Crystal	Space group	System	Theory	Remark	Result	experiment
cubic Sr2Ge (distrontium germanide)	Fm-3m	temperature: 600 K	DFT-r2SCAN	-	phonon thermal conductivity (κph) 1.8 W m⁻¹ K⁻¹; isotope-pure lattice thermal conductivity (LTC) 1.8 W m⁻¹ K⁻¹; polycrystalline lattice thermal conductivity (100 nm grain size) 1.5 W m⁻¹ K⁻¹; phonon thermal diffusivity 1.6 mm²/s; volumetric heat capacity at constant volume 1.11 MJ/(m³ K); heat-capacity-weighted mean anharmonic linewidth relative to frequency (%) 6.4	-
tetragonal NdNaO2	I4_1/amd	-	DFT-r2SCAN	-	phonon free energy at 50 K 47 meV/atom; phonon free energy at 100 K 45 meV/atom; phonon free energy at 200 K 32 meV/atom; phonon free energy at 298 K 10 meV/atom; phonon free energy at 600 K -96 meV/atom; phonon free energy at 1000 K -296 meV/atom	-
Cu2CdO4	I41/a	-	DFT-HSE06	-	high-frequency dielectric constant ε∞ 7.29; n 2.70; linear birefringence 0.611; sub-bandgap reflectance 0.211; electronic part of the polarisability (αel) 12.1 Å³ per formula unit	-
triclinic C5H8LiNO4	P1	-	r2SCAN+rVV10 and r2SCAN	-	max. thickness-shear k² 6.9 %; highest transverse thin-film piezoelectric coefficient e31,f 0.35 C/m²; maximum thin-film energy harvesting figure of merit 3.0 GPa	-
C49 HfSi2	Cmcm	-	DFT-r2SCAN	without LO-TO splitting	highest optical phonon frequency at Γ 454 1/cm	-
monoclinic NiP4O11 (nickel ultraphosphate)	P2_1/c	-	r2SCAN+U and HSE06	-	high-frequency dielectric constant ε∞ 2.44; ε_ionic 2.24; n 1.56; linear birefringence 0.033; sub-bandgap reflectance 0.048; electronic part of the polarisability (αel) 16.1 Å³ per formula unit	-
monoclinic C2H6NiO6 (nickel formate dihydrate)	P2_1/c	-	r2SCAN+U+rVV10	-	highest phonon frequency ω_max 3492 1/cm; highest LO phonon frequency at Γ 3492 1/cm; mean vibrational frequency 998 1/cm; θD (from mean phonon frequency) 1915 K; max. phononic bandgap width 1333 1/cm; vibrational energy at 0 K 185.7 meV/atom	-
tetragonal NiZnGeO4	P4_122	-	r2SCAN+U	-	highest phonon frequency ω_max 727 1/cm; mean vibrational frequency 385 1/cm; θD (from mean phonon frequency) 738 K; max. phononic bandgap width 0 1/cm; vibrational energy at 0 K 71.6 meV/atom; isochoric specific heat capacity (298 K) 0.496 kJ/(kg K)	-
monoclinic NiLaF5	C2/c	-	r2SCAN+U	-	rms vibrational amplitude of lanthanum along a single axis at T = 298 K 0.084 angstrom; rms vibrational amplitude of nickel along a single axis at T = 298 K 0.085 angstrom; rms vibrational amplitude of fluorine along a single axis at T = 298 K 0.154 angstrom	-
monoclinic ThTi2O6 (thorium titanate)	C2/m	temperature: 300 K	DFT-r2SCAN	-	lattice contribution to the thermal conductivity along a within one grain of size 100 nm 2.2 W m⁻¹ K⁻¹; κL along b in a single 100 nm grain 3.7 W m⁻¹ K⁻¹; grain-interior phonon thermal conductivity parallel to c at 100 nm grain size 2.0 W m⁻¹ K⁻¹	-
tetragonal ordered Mg0.25Cd0.5Zn0.25Te	I-4	p-type transport	r2SCAN + spin-orbit coupling	-	thermoelectric power at 300 K and a carrier density of 1e+18 cm⁻³ 487 μV K⁻¹; thermoelectric power at 300 K and a carrier density of 1e+19 cm⁻³ 292 μV K⁻¹; thermoelectric power at 300 K and a carrier density of 1e+20 cm⁻³ 121 μV K⁻¹; thermoelectric power at 300 K and a carrier density of 1e+21 cm⁻³ 36 μV K⁻¹	-
tetragonal Sn2PtRuTa2	I-42d	temperature: 300 K	DFT-r2SCAN	-	median mean free path of heat carriers 87 nm; median velocity of the phonons responsible for heat conduction 2.4 km/s; thermal-conductivity-weighted median phonon lifetime 30 ps	-
cubic AlAuSr	P2_13	-	PBEsol + spin-orbit coupling	-	plasma frequency 2.2 eV; root-mean-square Fermi velocity 0.44 ×10⁶ m/s; total DOS at the Fermi level (both spins) 0.26 per eV per atom; λ 0.21; transport electron-phonon coupling constant 0.21; median phonon energy weighted by α_tr²F(ω)/ω 9.4 meV	-
monoclinic TiGe2O6	C2/c	temperature: 300 K	DFT-r2SCAN	-	50% quantile of the κL-weighted phonon frequency distribution 79 1/cm; 90% quantile of the κL-weighted phonon frequency distribution 261 1/cm	-
tetragonal BaSe2S	P-42_1m	-	r2SCAN+rVV10	-	isochoric specific heat capacity (298 K) 0.289 kJ/(kg K)	-
LaBiOSe2	P4/nmm	electrons	r2SCAN + spin-orbit coupling	The undoped crystal's own electrons and holes change the coefficient by 10 μV/K or more up to 10¹⁹ per cm³ at 600 K and up to 10¹⁹ at 900 K, and the second set's often at heavier doping and lower temperature too. Those values hang on the gap, and on giving electrons and holes the same relaxation time. r2SCAN usually makes a gap too narrow. HSE06 gives these bands a gap of 0.44 eV	thermoelectric power at 600 K and a carrier density of 1e+18 cm⁻³ -196 μV K⁻¹; thermoelectric power at 600 K and a carrier density of 1e+19 cm⁻³ -281 μV K⁻¹; thermoelectric power at 600 K and a carrier density of 1e+20 cm⁻³ -122 μV K⁻¹; thermoelectric power at 600 K and a carrier density of 1e+21 cm⁻³ -44 μV K⁻¹	-
Mn5C2	C2/c	-	DFT-r2SCAN	-	RMS atomic displacement (Mn, a axis, 298 K) 0.072 angstrom; rms displacement u_rms of Mn along [010] at T = 298 K 0.069 angstrom; u_rms of Mn along c at 298 K 0.064 angstrom; RMS atomic displacement (C, a axis, 298 K) 0.099 angstrom; rms displacement u_rms of C along [010] at T = 298 K 0.077 angstrom; u_rms of C along c at 298 K 0.065 angstrom	-
rhombohedral NbFeMn2O6	R3	temperature: 300 K	r2SCAN+U	-	50% quantile of the κL-weighted phonon frequency distribution 70 1/cm; 90% quantile of the κL-weighted phonon frequency distribution 178 1/cm	-
orthorhombic SrZrO3 (strontium zirconate)	Cmcm	-	DFT-r2SCAN	has imaginary modes	high-frequency dielectric constant ε∞ 4.24; n 2.06; linear birefringence 0.016; sub-bandgap reflectance 0.120; electronic part of the polarisability (αel) 8.63 Å³ per formula unit; maximum polar LO phonon wavenumber 725 1/cm	-
Zn2SnGeAs4	I-4	-	DFT-r2SCAN	-	highest phonon frequency ω_max 268 1/cm; highest LO phonon frequency at Γ 268 1/cm; mean vibrational frequency 166 1/cm; θD (from mean phonon frequency) 319 K; max. phononic bandgap width 0 1/cm; vibrational energy at 0 K 30.9 meV/atom	-
monoclinic Zn3Te2Se	Cc	-	r2SCAN+rVV10	-	average on-site harmonic force constant for zinc 92 N/m; average on-site harmonic force constant for tellurium 132 N/m; average on-site harmonic force constant for selenium 132 N/m	-
monoclinic CoYF5	C2/c	temperature: 300 K	r2SCAN+U	-	50% quantile of the κL-weighted phonon frequency distribution 69 1/cm; 90% quantile of the κL-weighted phonon frequency distribution 277 1/cm	-
chalcopyrite MgGeSb2	-	-	r2SCAN and r2SCAN+rVV10	signs depend on the cell's orientation	ionic Pockels coefficient r63 0.95 pm/V; ionic Pockels coefficient r41 0.78 pm/V	-
triclinic Na3H5Se4O16	P-1	electrons in the conduction band	HSE06 + spin-orbit coupling	-	thermoelectric power at 900 K and a carrier density of 1e+18 cm⁻³ -572 μV K⁻¹; thermoelectric power at 900 K and a carrier density of 1e+19 cm⁻³ -375 μV K⁻¹; thermoelectric power at 900 K and a carrier density of 1e+20 cm⁻³ -188 μV K⁻¹	-
Ca2NbVO6	P21/c	-	r2SCAN+U and HSE06	-	maximum polar LO phonon wavenumber 784 1/cm	-
CuInSe2	I-42m	-	r2SCAN+rVV10	-	highest phonon frequency ω_max 308 1/cm; highest LO phonon frequency at Γ 307 1/cm; mean vibrational frequency 137 1/cm; θD (from mean phonon frequency) 263 K; max. phononic bandgap width 71 1/cm; vibrational energy at 0 K 25.5 meV/atom	CuInSe2 (I-42d): Debye temperature = 243.7 K (polycrystal, from elastic constants, pulse-echo overlap sound velocities)
kukharenkoite Ba2CeC3O9F	-	-	r2SCAN+U	-	highest phonon frequency ω_max 1553 1/cm; highest LO phonon frequency at Γ 1548 1/cm; mean vibrational frequency 499 1/cm; θD (from mean phonon frequency) 957 K; max. phononic bandgap width 345 1/cm; vibrational energy at 0 K 92.7 meV/atom	-
tetragonal CmTeCl	P4/nmm	temperature: 600 K	r2SCAN+rVV10	-	phonon thermal conductivity (κph) 1.7 W m⁻¹ K⁻¹; isotope-pure lattice thermal conductivity (LTC) 1.7 W m⁻¹ K⁻¹; polycrystalline lattice thermal conductivity (100 nm grain size) 1.5 W m⁻¹ K⁻¹; phonon thermal diffusivity 1.1 mm²/s; volumetric heat capacity at constant volume 1.56 MJ/(m³ K); heat-capacity-weighted mean anharmonic linewidth relative to frequency (%) 5.0	-
monoclinic VBaF7	P2_1/m	-	DFT-r2SCAN	-	phonon free energy at 50 K 55 meV/atom; phonon free energy at 100 K 51 meV/atom; phonon free energy at 200 K 37 meV/atom; phonon free energy at 298 K 15 meV/atom; phonon free energy at 600 K -92 meV/atom; phonon free energy at 1000 K -289 meV/atom	-
tetragonal AuNiHf	I4mm	-	PBEsol + spin-orbit coupling	-	maximum phonon energy 24 meV	-
rhombohedral V3GaCoSe8	R3m	temperature: 300 K	DFT-r2SCAN	-	size of cubic forces relative to harmonic forces in per cent for classical thermal motion 17; percent of heat-carrying phonon scattering due to four-phonon processes 3; percentage of κ_lat carried by phonon coherences 2	-
monoclinic NiSrLi2H6	C2/m	-	DFT-r2SCAN	-	VBM shift per unit temperature at 300 K excluding lattice expansion 0.13 meV/K; VBM ZPR (fixed lattice) 217 meV; VBM renormalization at 300 K without thermal expansion 234 meV	-